Computed values

Compound & Space group & Case & Theory & Remark & Result & measured \\
\hline
InScYN₃ & I4mm, tetragonal & - & AM05 & - & computed band gap 0.6 eV & - \\
wurtzite cadmium telluride & - & (10-10) surface plane, 11.8 Å thick film & GGA-PBE & - & computed band gap 1.3 eV & CdTe (P63mc): band gap = 1.47 eV (film, UV-Vis absorption) \\
WZrK₂O₆ & P4/mmm, tetragonal & Sb replacing Zr, 1 of 4 replaced & GGA-PBEsol & - & a 4.001 Å; unit cell dimension c 8.098 Å; average distance from the impurity site to the 6 nearest atoms 2.001 Å; change in average atomic volume -1.865 % & - \\
ZrO2 & Pca21 & - & GGA-PBEsol & - & D_calc 6.070 g/cm^3; average distance from each atom to its closest neighbor 2.068 Å; a 5.258 Å; b 5.054 Å; unit cell dimension c 5.074 Å; mean Zr–neighbor distance (7 nearest neighbors) 2.156 Å & a = 5.26, b = 5.068, c = 5.077 Å (diffraction, on the paper's own axes); ZrO2 (phase not stated): density = 6.1 g/cm³ (ceramic, approximate value) \\
InGaS2 & R3m & - & PET-OMat-S+D3(BJ) (machine-learned potential) & - & B_0 31 GPa & - \\
ordered Sb₂S₁.₅Te₁.₅ & Cm, monoclinic & two-dimensional structure, thickness of 3 layers & PBE+D3(BJ) & - & cleaving energy 0.5 J/m^2 & - \\
PZT 50/50 & P4mm, tetragonal & - & GGA-PBEsol & - & a 3.995 Å; unit cell dimension c 8.409 Å; D_calc 8.036 g/cm^3; average distance from each atom to its closest neighbor 2.066 Å; mean Zr–neighbor distance (5 nearest neighbors) 2.035 Å & - \\
LiBiO3 & R-3c & - & GGA-PBEsol & - & average volume per atom 12 A^3/atom & - \\
NbYSi₄ & Amm2, orthorhombic & neutral vacant Y site, supercell of 30 atoms & GGA-PBE & - & electronic density of states near the Fermi level (within about 0.4 eV) 0.329 states/eV per atom & - \\
α-aluminum sulfide & P6₁, hexagonal & As replacing S (site 2 of 3), 1 of 18 replaced & HSE06@PBE & doubtful & computed largest energy gap near the Fermi level 1.485 eV & undoped Al2S3 (α, P61): band gap = 4.1 eV (300 K) \\
Sn₂ZrS₆ & C2/m, monoclinic & - & PBE+D3(BJ) & - & average spacing between adjacent layers 5.791 Å & - \\
β-CaB₂H₈ & P4₂/m, tetragonal & - & GGA-PBEsol & - & a 6.561 Å; unit cell dimension c 4.311 Å & a = 6.88, c = 4.32 Å (powder, synchrotron X-ray diffraction) \\